First-principles data

Janus SnSSe (P3m1, #156), two-dimensional structure, 4-layer
functional: LDA
remark: doubtful
ionisation energy: 6.79 eV

ordered InSe0.5S0.5 (Cm, #8), two-dimensional structure, 1-layer-thick film
functional: LDA
remark: doubtful
ionisation energy: 6.35 eV

zincite (zinc oxide), (10-10) slab, film 5.6 angstroms in thickness
functional: PBE
ionisation energy: 5.85 eV
experiment: ionisation energy = 7.82 eV ((10-10) face)

wurtzite AlP (P63mc), (11-20) surface, 7.7 Å film
functional: WC
ionisation energy: 5.94 eV